DFT results

Formula	Space group	System	Functional	Remark	Volume [Å3/atom]	lab value
Cr	I-43m	-	LDA	-	11.1	Cr (Im-3m): volume = 11.99 Å³/atom (diffraction)
rhombohedral Mg₃ZnO₄ (magnesium zinc oxide)	R3̄m, no. 166	-	PBEsol	-	9.7	-
hexagonal intermetallic CoFe	P6̄m2, no. 187	-	EAM (force field)	-	11.3	CoFe (Pm-3m): volume = 11.66 Å³/atom (diffraction)
tetragonal WSe₃ (tungsten selenide)	P4/ncc, no. 130	under biaxial strain of -1.5% in the (001) plane	r²SCAN+D3(BJ)	-	28.2	-
hexagonal Sn₂CGe	P6̄m2, no. 187	-	LDA	-	21.9	-
BaMoO3	Pm-3m	at 20 GPa	LAK	-	12.5	-
trigonal HfV₅CN₅	P3m1, no. 156	under biaxial strain of -2.4% in the (0001) plane	GFN1-xTB (tight binding)	doubtful: it relaxed to a cell whose proportions differ from the given one's by over 8%	8.6	-
monoclinic Ni₄Si₃Ge	Pm, no. 6	-	GFN1-xTB (tight binding)	doubtful: it relaxed to a cell whose proportions differ from the given one's by over 8%	13.8	-
monoclinic SnSi₃CGe₃	Cm, no. 8	+1.5% strain applied along the [010] axis	PET-MAD-S 1.6 (machine-learned potential)	-	19.6	-
orthorhombic Ba₂LaTaO₆ (barium lanthanum tantalum oxide)	Pmm2, no. 25	at p = 8 GPa	PET-OMat-S (machine-learned potential)	-	16.5	-
TaOS	Cmmm	at 6 GPa	PET-OMat-S (machine-learned potential)	-	15.1	-
cubic PbNdZnTaO₆	F4̄3m, no. 216	-	SevenNet-l3i5 (machine-learned potential)	-	13.2	-
Pt2NiCu3	P-3m1	-2% biaxial strain in the (0001) plane	MACE-MPA-0 (machine-learned potential)	-	13.1	-
hexagonal HfVN₂ (hafnium vanadium nitride)	P6̄m2, no. 187	-	r2SCAN	-	10.1	-
tetragonal In₃GaS₄ (indium gallium sulfide)	I422, no. 97	-	PET-OMAD-S (machine-learned potential)	-	22.9	-
beta-GaN	-	-	PET-OMAD-S (machine-learned potential)	-	11.4	GaN (P63mc): volume = 11.52 Å³/atom (diffraction)
rhombohedral Cd₂AsCl	R3m, no. 160	-	PET-OMat-S+D3(BJ) (machine-learned potential)	-	29.3	-
cubic BaSrDyNbO₆	F4̄3m, no. 216	-	PBE	-	15.2	-
ZrPdSi2	Pmc21	-	PBE	-	16.6	-
hexagonal Ba₂Ag₂CSe	P6̄m2, no. 187	at p = 1.5 GPa	PET-MAD-S 1.6 (machine-learned potential)	-	24.5	-
monoclinic intermetallic RhCo₂	C2/m, no. 12	-3% strain applied along the [010] axis	PBEsol	-	11.4	-
monoclinic WTi₃O₈ (tungsten titanium oxide)	C2/m, no. 12	under biaxial strain of -1% in the (001) plane	LDA	doubtful	10.3	-
rhombohedral V₄S₇Se	R3m, no. 160	-	PBE	-	18.1	-
Co3NiSi4	R3	-1.5% biaxial strain in the (0001) plane	GFN1-xTB (tight binding)	-	11.6	-
cubic TiS₂	-	-	LDA	-	17.9	TiS2 (C2/m): volume = 39.12 Å³/atom (diffraction)
tetragonal ZrSnO₄ (zirconium tin oxide)	P4̄m2, no. 115	-	rigid-ion Morse (force field)	doubtful	10.9	-
orthorhombic CSi₂O₆	C222, no. 21	at p = 12 GPa	SevenNet-0+D3(BJ) (machine-learned potential)	-	10.9	-
rhombohedral ScSb₃Se₃Te₃	R3m, no. 160	-	PBE+D3(BJ)	-	28.2	-
Zn2In2O5	P63/mmc	+3% biaxial strain in the (0001) plane	MACE-MPA-0 (machine-learned potential)	-	14.0	-
trigonal HfZr₃Se₈ (hafnium zirconium selenide)	P3̄m1, no. 164	under biaxial strain of +1.6% in the (0001) plane	optB88-vdW	-	26.4	-
MgSiO3	Pbcn	-1.2% biaxial strain in the (001) plane	LDA	-	10.3	unstrained MgSiO3 (Pbcn): volume = 10.75 Å³/atom (diffraction)
monoclinic Ta₃NbCN₃	Cm, no. 8	at p = 6 GPa	PBEsol	-	12.7	-